Formula & Symmetry & Case & Method & Remark & Result & measured \\
\hline
Al$_{2}$GaP$_{3}$ & I$\bar{4}$m2 & - & PET-OMat-S (machine-learned potential) & - & mean lattice thermal conductivity at 300 K 41.32 W/(m K); lattice thermal conductivity across the c axis at 300 K 46.53 W/(m K); mean lattice thermal conductivity at 300 K with a single isotope of each element 42.23 W/(m K) & - \\
Li2MgZnAs2 & P-4m2 & - & PBEsol & - & mean lattice thermal conductivity at 300 K 5.117 W/(m K); lattice thermal conductivity across the c axis at 300 K 5.486 W/(m K); lattice thermal conductivity along the c axis at 300 K 4.379 W/(m K); mean lattice thermal conductivity at 300 K with a single isotope of each element 5.270 W/(m K) & - \\
AlGaScN$_{3}$ & I4mm & at 7.5 GPa & PET-OMat-S (machine-learned potential) & - & mean lattice thermal conductivity at 300 K 5.533 W/(m K); lattice thermal conductivity across the c axis at 300 K 6.230 W/(m K); lattice thermal conductivity along the c axis at 300 K 4.140 W/(m K); mean lattice thermal conductivity at 300 K with a single isotope of each element 5.543 W/(m K) & - \\
InP & - & +3.6% shear strain between [110] and [001] & PET-OMAD-S (machine-learned potential) & - & mean lattice thermal conductivity at 300 K 54.51 W/(m K); mean lattice thermal conductivity at 300 K with a single isotope of each element 54.99 W/(m K) & unstrained InP (F-43m): thermal conductivity 69 W/(m K) \\
ZnCdMg$_{2}$O$_{4}$ & R$\bar{3}$m & at 10 GPa & r2SCAN & - & mean lattice thermal conductivity at 300 K 12.47 W/(m K); lattice thermal conductivity across the c axis at 300 K 14.37 W/(m K); lattice thermal conductivity along the c axis at 300 K 8.670 W/(m K); mean lattice thermal conductivity at 300 K with a single isotope of each element 12.98 W/(m K) & - \\
Cu$_{2}$InScO$_{4}$ & P$\bar{3}$m1 & 1 + 1 superlattice & PET-MAD-S 1.6 (machine-learned potential) & - & mean lattice thermal conductivity at 300 K 17.50 W/(m K); lattice thermal conductivity across the c axis at 300 K 16.39 W/(m K); lattice thermal conductivity along the c axis at 300 K 19.72 W/(m K); mean lattice thermal conductivity at 300 K with a single isotope of each element 17.88 W/(m K) & - \\
GaAl3N4 & P-4m2 & +2% biaxial strain in the (100) plane & PET-OMat-S (machine-learned potential) & - & mean lattice thermal conductivity at 300 K 86.49 W/(m K); lattice thermal conductivity across the c axis at 300 K 105.2 W/(m K); lattice thermal conductivity along the c axis at 300 K 49.10 W/(m K); mean lattice thermal conductivity at 300 K with a single isotope of each element 89.18 W/(m K) & - \\
layered NbLiO$_{2}$ & - & - & PBEsol & - & mean lattice thermal conductivity at 300 K 22.56 W/(m K); lattice thermal conductivity across the c axis at 300 K 31.23 W/(m K); lattice thermal conductivity along the c axis at 300 K 5.210 W/(m K); mean lattice thermal conductivity at 300 K with a single isotope of each element 22.94 W/(m K) & - \\
Al$_{2}$InPAs$_{2}$ & I$\bar{4}$m2 & at 2 GPa & PET-OMat-S (machine-learned potential) & - & mean lattice thermal conductivity at 300 K 16.63 W/(m K); lattice thermal conductivity across the c axis at 300 K 19.44 W/(m K); mean lattice thermal conductivity at 300 K with a single isotope of each element 16.65 W/(m K) & - \\
Mg$_{3}$NSb & Pm$\bar{3}$m & - & PBEsol & - & mean lattice thermal conductivity at 300 K 8.350 W/(m K); mean lattice thermal conductivity at 300 K with a single isotope of each element 8.569 W/(m K) & - \\
GaSiCN & P3m1 & - & PET-OMat-S (machine-learned potential) & - & mean lattice thermal conductivity at 300 K 165.2 W/(m K); lattice thermal conductivity across the c axis at 300 K 178.2 W/(m K); lattice thermal conductivity along the c axis at 300 K 139.2 W/(m K); mean lattice thermal conductivity at 300 K with a single isotope of each element 179.3 W/(m K) & - \\
gold zinc aluminum telluride AuZn$_2$AlTe$_4$ & I-42m & - & PBEsol & doubtful: two programs disagree under PBEsol & mean lattice thermal conductivity at 300 K 2.323 W/(m K); lattice thermal conductivity across the c axis at 300 K 2.456 W/(m K); mean lattice thermal conductivity at 300 K with a single isotope of each element 2.343 W/(m K) & - \\
Zn$_{2}$MgO$_{3}$ & Immm & - & r2SCAN & - & mean lattice thermal conductivity at 300 K 12.56 W/(m K); mean lattice thermal conductivity at 300 K with a single isotope of each element 12.75 W/(m K) & - \\
SnSi$_{7}$ & I$\bar{4}$2m & - & PET-OMat-S (machine-learned potential) & - & mean lattice thermal conductivity at 300 K 36.76 W/(m K); lattice thermal conductivity across the c axis at 300 K 39.06 W/(m K); lattice thermal conductivity along the c axis at 300 K 32.15 W/(m K); mean lattice thermal conductivity at 300 K with a single isotope of each element 39.99 W/(m K) & - \\
stannite-type SnHgCu$_{2}$Te$_{4}$ & - & - & r2SCAN & doubtful & mean lattice thermal conductivity at 300 K 2.487 W/(m K); lattice thermal conductivity across the c axis at 300 K 2.681 W/(m K); mean lattice thermal conductivity at 300 K with a single isotope of each element 2.508 W/(m K) & thermal conductivity 1.1 W/(m K) (295 K, less the electrons' part, lattice part) \\
SnGeO$_{4}$ & P$\bar{4}$2$_{1}$m & - & PET-OMAD-S (machine-learned potential) & - & mean lattice thermal conductivity at 300 K 20.00 W/(m K); lattice thermal conductivity across the c axis at 300 K 17.26 W/(m K); lattice thermal conductivity along the c axis at 300 K 25.46 W/(m K); mean lattice thermal conductivity at 300 K with a single isotope of each element 20.83 W/(m K) & - \\